First-principles data

When TiCuFeAl (space group F-43m) is calculated with PET-OMat-S (machine-learned potential), the heat of formation is -0.30 eV atom⁻¹. When rhombohedral barium lanthanum oxide (Ba<sub>3</sub>La<sub>4</sub>O<sub>9</sub>) (space group R3) is calculated with r²SCAN (remark: doubtful: it includes the strain energy of another functional's geometry), the heat of formation is -3.36 eV atom⁻¹. When HfAg5 (space group P4/mmm) is calculated with TPSS, the heat of formation is 0.02 eV atom⁻¹. When tetragonal TaS<sub>2</sub> (tantalum disulfide) (space group P4<sub>2</sub>/mnm) is calculated with rVV10, the heat of formation is -1.02 eV atom⁻¹. As measured, TaS2 (P63/mmc) has a formation enthalpy of -354 kJ/mol (powder, Kubaschewski's thermochemical tables). When Sr3Lu2O5Te (space group P4/mmm) is calculated with SevenNet-l3i5 (machine-learned potential), the heat of formation is -2.93 eV atom⁻¹. When orthorhombic BiCl<sub>4</sub>Li<sub>2</sub>S<sub>2</sub>Sb (space group Amm2) is calculated with r²SCAN (remark: doubtful: it includes the strain energy of another functional's geometry), the heat of formation is -1.21 eV atom⁻¹. When trigonal Bi<sub>2</sub>PY<sub>3</sub> (space group P-3m1) is calculated with SevenNet-0 (machine-learned potential), the heat of formation is -1.16 eV atom⁻¹. When tetragonal Ti<sub>6</sub>RuCu intermetallic (space group I4/mmm) is calculated with SCAN+rVV10 (remark: doubtful: it includes the strain energy of another functional's geometry), the heat of formation is -0.26 eV atom⁻¹. When tetragonal molybdenum titanium nitride (MoTi<sub>4</sub>N<sub>5</sub>) (space group I4/mmm) is calculated with TM (remark: doubtful: it includes the strain energy of another functional's geometry), the heat of formation is -1.51 eV atom⁻¹. We ran HSE06 on cubic strontium cadmium oxide (Sr<sub>3</sub>CdO<sub>4</sub>) (space group Pm-3m) and found that its heat of formation is -2.34 eV atom⁻¹. We ran rVV10 on monoclinic hafnium niobium tin sulfide (Hf<sub>2</sub>NbSnS<sub>8</sub>) (space group P2/m) and found that its heat of formation is -1.22 eV atom⁻¹. We ran r²SCAN on hexagonal potassium silver gold sulfide (K<sub>2</sub>AgAuS<sub>2</sub>) (space group P-6m2) and found that its heat of formation is -0.78 eV atom⁻¹. When cubic HfWMn<sub>4</sub> intermetallic (space group F-43m) is calculated with PBEsol, the heat of formation is -0.16 eV atom⁻¹. We ran RPA@PBEsol on Co2NiGa (space group P4/mmm) (remark: doubtful: it includes the strain energy of another functional's geometry) and found that its heat of formation is -0.16 eV atom⁻¹. We ran MACE-MPA-0 (machine-learned potential) on rhombohedral As<sub>4</sub>B<sub>4</sub>Ga<sub>3</sub>Sb<sub>3</sub> (space group R3m) and found that its heat of formation is 0.17 eV atom⁻¹. We ran r²SCAN on tetragonal FeCo<sub>2</sub>Ga intermetallic (space group P4/mmm) and found that its heat of formation is -0.23 eV atom⁻¹. Experimentally, FeCo2Ga (Fm-3m) has a formation enthalpy of -103.2 kJ/mol (powder, 298 K, high-temperature direct synthesis calorimetry). We ran LDA on tetragonal Ir<sub>3</sub>Co<sub>4</sub>Rh intermetallic (space group P4mm) and found that its heat of formation is 0.05 eV atom⁻¹. We ran HSE06+D3(BJ) on monoclinic C<sub>2</sub>N<sub>4</sub>O<sub>4</sub>Se<sub>3</sub> (space group C2/c) (remark: doubtful: it includes the strain energy of another functional's geometry) and found that its heat of formation is 0.43 eV atom⁻¹. When rhombohedral AlB<sub>2</sub>LuO<sub>6</sub> (space group R-3) is calculated with MACE-MPA-0 (machine-learned potential), the heat of formation is -3.10 eV atom⁻¹. When cubic cesium cadmium zinc fluoride (Cs<sub>2</sub>CdZnF<sub>6</sub>) (space group Fm-3m) is calculated with HSE06, the heat of formation is -2.60 eV atom⁻¹. When tetragonal Rh<sub>4</sub>Ru<sub>5</sub> intermetallic (space group I4/mmm) is calculated with PBEsol, the heat of formation is 0.03 eV atom⁻¹. We ran rev-vdW-DF2 on triclinic As<sub>4</sub>O<sub>7</sub>Se (space group P-1) and found that its heat of formation is -1.04 eV atom⁻¹. When rhombohedral NaCl<sub>3</sub> (sodium trichloride) (space group R-3m) is calculated with PET-OMAD-S (machine-learned potential), the heat of formation is -0.94 eV atom⁻¹. When monoclinic As<sub>2</sub>PTa<sub>2</sub> (space group Cm) is calculated with HSE06 (remark: doubtful: it includes the strain energy of another functional's geometry), the heat of formation is -0.55 eV atom⁻¹. When monoclinic CuAuIn<sub>3</sub> intermetallic (space group P2/m) is calculated with MACE-MPA-0 (machine-learned potential), the heat of formation is -0.05 eV atom⁻¹. When TaTi6 (space group I4/mmm) is calculated with r²SCAN, the heat of formation is 0.12 eV atom⁻¹. We ran LAK on orthorhombic hafnium niobium molybdenum nitride (Hf<sub>4</sub>NbMoN<sub>6</sub>) (space group Amm2) (remark: doubtful: it includes the strain energy of another functional's geometry) and found that its heat of formation is -1.45 eV atom⁻¹. When orthorhombic Ir<sub>3</sub>Co<sub>2</sub> intermetallic (space group Cmmm) is calculated with PET-OMat-S (machine-learned potential), the heat of formation is 0.06 eV atom⁻¹. We ran PET-OMat-S (machine-learned potential) on tetragonal GeNi<sub>2</sub>Pd<sub>2</sub>Ta (space group P4mm) and found that its heat of formation is -0.21 eV atom⁻¹. When CTe2 (space group P42/mnm) is calculated with SevenNet-0+D3(BJ) (machine-learned potential), the heat of formation is 1.42 eV atom⁻¹. We ran HSE06 on rhombohedral Ag<sub>8</sub>In<sub>3</sub>Sn intermetallic (space group R3m) and found that its heat of formation is 0.03 eV atom⁻¹. When Nb2MoWS10 (space group P-4m2) is calculated with PBEsol, the heat of formation is -0.41 eV atom⁻¹.